{"formula": "HSi", "sg": "P3̄m1", "xc": "r2SCAN+rVV10", "cell volume per atom [A^3/atom]": 16.0, "experiment": "volume = 17.15 Å³/atom (diffraction)"}
{"formula": "fluorite-type strontium fluoride", "case": "In dopant on a Sr site, 1/8 substitution", "xc": "PBE+D3", "total magnetization of the cell [Bohr magnetons]": 1, "largest single-site spin moment (m_max) [Bohr magnetons]": 0.859}
{"formula": "BaRh2AsP", "sg": "I4mm", "case": "(100) surface, 4.0 Å film", "xc": "PBEsol", "near-Fermi-level density of states (DOS, window half-width ≈ 0.2 eV) [states/eV per atom]": 1.044}
{"formula": "(100)-oriented CoFe surface", "sg": "Cmmm", "case": "8.4 Å thin film", "xc": "PBE+rVV10L", "remark": "doubtful", "spin polarisation in the vicinity of the Fermi level [%]": -70.03}
{"formula": "AlInO₃", "sg": "R3c", "case": "W dopant on an In site, 1/8 substitution", "xc": "PBEsol", "total magnetization of the cell [Bohr magnetons]": 2.926}
{"formula": "CuPbO2", "sg": "P4mm", "case": "sheet, 4 layers", "xc": "rev-vdW-DF2", "remark": "doubtful", "vacuum work function [eV]": 5.89}
{"formula": "ordered BiTe₀.₅Se₀.₅", "sg": "R3̄m", "xc": "PBEsol", "lowest optical-branch frequency at the BZ center (negative for an imaginary mode) [cm-1]": 62.98}
{"formula": "ordered Mg₀.₅Zn₀.₅O", "sg": "P4̄m2", "case": "neutral O monovacancy, 32-atom host supercell", "xc": "PBE", "theoretical largest spacing between adjacent energy levels near the Fermi level [eV]": 2.050, "theoretical HOMO-LUMO gap [eV]": 2.050, "experiment": "Mg0.5Zn0.5O (alloy, P63mc): band gap = 4.5 eV (film)"}
{"formula": "In₂Pd", "case": "(010)-oriented film, ~7 Å thick ({100} of the parent tetragonal lattice)", "xc": "PBEsol", "remark": "doubtful", "near-Fermi-level density of states (DOS, window half-width ≈ 0.2 eV) [states/eV per atom]": 0.342}
{"formula": "zinc metasilicate (ZnSiO₃)", "sg": "R32", "case": "Ga dopant on a Si site, 1/8 substitution", "xc": "PBEsol+D3(BJ)", "theoretical largest spacing between adjacent energy levels near the Fermi level [eV]": 3.171, "theoretical HOMO-LUMO gap [eV]": 0.000}
{"formula": "Ni₂Pt", "sg": "P3̄m1", "case": "Ag dopant on a Ni site, biaxial ε∥ = -3% in (0001) ({111} in cubic indices), 25% Ag", "xc": "PBEsol", "lattice parameter a [Å]": 2.550, "lattice parameter c [Å]": 6.613, "doped-site bond distance d_avg, averaged over the 12 nearest neighbours [Å]": 2.679, "volume change per atom [%]": 5.112}
{"formula": "(112̄0)-oriented AlGaO₃ surface", "sg": "R3̄", "case": "4.9 Å thin film", "xc": "PBE", "E_surf [J m⁻²]": 1.49}
{"formula": "ScIn3N4", "sg": "Pm-3m", "xc": "LDA", "elastic Debye temperature θD [K]": 548.9}
{"formula": "(101)-oriented C11b tungsten disilicide surface", "case": "14.8 Å thin film", "xc": "PET-OMat-S (machine-learned potential)", "E_surf [J m⁻²]": 2.10}
{"formula": "CdI2-type hafnium diselenide", "case": "nanosheet, 4 monolayers", "xc": "HSE06@PBE", "E_vac − E_CBM [eV]": 4.76}
{"formula": "rutile-type silica", "case": "P dopant on an O site, 1/16 substitution", "xc": "PBEsol", "substitution energy E_sub [eV]": 9.80}
{"formula": "ordered CsBr₀.₅I₀.₅", "sg": "P4/mmm", "xc": "MACE-MPA-0 (machine-learned potential)", "G_Hill [GPa]": 5.39, "E_VRH [GPa]": 13.90, "c11 [GPa]": 22.58, "c12 [GPa]": 4.65, "c13 [GPa]": 5.10, "c33 [GPa]": 24.31}
{"formula": "(112̄0)-oriented ordered NiP₀.₅As₀.₅ surface", "sg": "P6̄m2", "case": "5.2 Å thin film", "xc": "LDA", "vacuum work function [eV]": 5.06}
{"formula": "(110)-oriented B₂C₃Th₃ surface", "sg": "P2/m", "case": "10.4 Å thin film", "xc": "r2SCAN", "near-Fermi-level density of states (DOS, window half-width ≈ 0.2 eV) [states/eV per atom]": 0.299}
{"formula": "BO₂SSc", "sg": "Cc", "xc": "PBE", "remark": "doubtful: the cell and its end members may not have kept one structure", "mixing energy relative to ScBO₃ and ScBS₃ in the R3̄c structure [meV/atom]": 39.33}
{"formula": "CN₂Nb₂V", "sg": "I4/mmm", "case": "neutral Nb-on-vanadium antisite defect, 30-atom host supercell", "xc": "PBEsol", "near-Fermi-level density of states (DOS, window half-width ≈ 0.4 eV) [states/eV per atom]": 0.512}
{"formula": "Li₂NaPS₄", "sg": "I4̄", "case": "As dopant on a S site, 1/16 substitution", "xc": "LAK", "total magnetization of the cell [Bohr magnetons]": 1, "largest single-site spin moment (m_max) [Bohr magnetons]": 0.376}
{"formula": "Cd₂MgSTe₂", "sg": "I4̄m2", "case": "neutral H interstitial defect, 30-atom host supercell", "xc": "PBE", "largest displacement of a host atom [Å]": 0.875}
{"formula": "SnS2", "sg": "Fd-3m", "xc": "MACE-MPA-0+D3(BJ) (machine-learned potential)", "cell volume per atom [A^3/atom]": 22.7}
{"formula": "YBr", "sg": "P-3m1", "case": "sheet, 3 layers", "xc": "LDA", "vacuum work function [eV]": 4.74}
{"formula": "Al₂CoMn", "sg": "P4/mmm", "xc": "PET-OMat-S (machine-learned potential)", "ΔHf [eV/atom]": -0.44}
{"formula": "Zn2Cd2S3Se", "sg": "Amm2", "xc": "Stillinger-Weber (force field)", "cell volume per atom [A^3/atom]": 23.0}
{"formula": "ordered In₀.₅Ga₀.₅Sb₀.₂₅P₀.₇₅", "sg": "Cmm2", "xc": "MACE-MPA-0 (machine-learned potential)", "polycrystalline longitudinal elastic wave velocity vl [km/s]": 4.636, "vt (polycrystal) [km/s]": 2.475, "elastic Debye temperature θD [K]": 278.4}
{"formula": "ordered CdSe₀.₅Te₀.₅", "sg": "P3m1", "case": "Bi dopant on a Te site, 1/9 substitution", "xc": "HSE06", "remark": "doubtful", "total magnetization of the cell [Bohr magnetons]": 1}
{"formula": "ScPdZnAl", "sg": "F-43m", "case": "(110) surface, 9.0 Å film", "xc": "PBEsol", "near-Fermi-level density of states (DOS, window half-width ≈ 0.2 eV) [states/eV per atom]": 0.619}
{"formula": "tetragonal YC2", "sg": "I4/mmm", "case": "(100) surface, 9.1 Å film", "xc": "PBEsol", "vacuum work function [eV]": 3.29}
{"formula": "(112̄0)-oriented delta-tungsten mononitride surface", "sg": "P6̄m2", "case": "8.5 Å thin film", "xc": "LDA", "remark": "doubtful: it includes the strain energy of another functional's geometry", "E_surf [J m⁻²]": 2.25}